DFT results

At the r²SCAN level, a substitutional As impurity at the Se site (AsSe) (site 5 of 5) in a sheet of Ga<sub>6</sub>SSe<sub>5</sub> (1 in 15) (remark: doubtful) shows an EA of 5.45 eV.

At the r²SCAN level, a 2D sheet of alpha-germanium monosulfide (2 layers) shows an EA of 3.43 eV. Experimentally, GeS (Pnma) has an electron affinity of 4.11 eV (photoemission ionisation energy minus band gap).

According to PBE0@PBE, a sheet of WMoS4 (Pmma) (4 layers) has an EA of 3.61 eV.

According to GGA-PBEsol, the (11-20) rhombohedral AuCuLi<sub>4</sub>Sb<sub>2</sub> surface (R3m) (11.3 Å film) has an EA of 3.43 eV.